UPtAs2 in P4/nmm was studied in PBEsol, where its density equals 13.38 g/cm³, its mean distance to the nearest neighbour equals 2.767 Å, its lattice constant a equals 3.947 Å, its lattice constant c equals 9.284 Å and its mean distance from the Pt site to its 8 nearest neighbours equals 2.753 Å.
Within rVV10, B2 YbZn in Pm-3m is found to have a volume of 23 Å³/atom. In experiments on YbZn (Pm-3m), the volume is 23.90 Å³/atom (diffraction).